DFT-r2SCAN gives Cs3Mn4Co4As7 [P4/mmm] a density of 5.60 g/cm³, a cohesive energy of 3.43 eV/atom and a states at Fermi level of 0.25 per eV per atom.
DFT-r2SCAN predicts that Li7Zn2F11 [P1] has a formation energy of -2.96 eV per atom.
DFT-r2SCAN gives Fe2GeN3 [C2221] a magnetic moment of 0.00 μB per atom.
DFT-PBE gives NbBO4 [I41/amd] a density of 5.12 g/cm³, an energy above competing phases of -4 meV/atom and a cohesive energy of 6.84 eV/atom. Measurements on it find a density of 5.27 g/cm³ (zircon type, X-ray density).
r2SCAN+U gives V2F5 [C2] (remark: the magnetic order is undecided) a largest atomic moment of 1.96 μB, a magnetisation of 0.69 T, a size of the spin polarisation at Fermi level of 100 % and a lead of parallel spins over the best other order of 3 meV per magnetic atom.
DFT-PBE gives Cs5GdO4 [I-4] a volume of 36.1 Å³ per atom.
DFT-r2SCAN gives BaB2O4 (BBO) [C2] a density of 3.75 g/cm³, an energy above competing phases of 15 meV/atom and a cohesive energy of 6.56 eV/atom. When BaB2O4 (β, R3c) is measured, the density is 3.85 g/cm³ (calculated from X-ray cell, X-ray diffraction).
DFT-r2SCAN predicts that KFe4GaO8 [P3] has a volume of 12.0 Å³ per atom.
an optimally tuned hybrid (PBE-based, with a spin-orbit correction) gives In3(PO4)2 [I-43d] a calculated excess of the least direct gap over the band gap, by the optimally tuned hybrid of 0.00 eV.
DFT-r2SCAN predicts that YPd3Si2 [Imma] has a magnetic moment of 0.00 μB per atom.
r2SCAN+rVV10 gives K2MgNi3O8 [C2/m] a magnetic moment of 0.00 μB per atom.
derived from G₀W₀@HSE06 gives cubic cesium tin chloride a widening of HSE06's gap by G0W0 of 0.89 eV.
r2SCAN+rVV10 gives NiTa2Se4 [P-3m1] a volume of 18.9 Å³ per atom.
r2SCAN+U predicts that LiV2O5 [P21/m] has a volume of 11.1 Å³ per atom. When LiV2O5 (Cmcm) is measured, the volume is 12.53 Å³/atom (diffraction).
r2SCAN+rVV10 predicts that Li2RuH8 [Cm] has a magnetic moment of 0.00 μB per atom.
r2SCAN+rVV10 predicts that Cu2MnSiSe4 [Pc] has a density of 5.10 g/cm³, an energy above competing phases of 11 meV/atom and a cohesive energy of 3.91 eV/atom.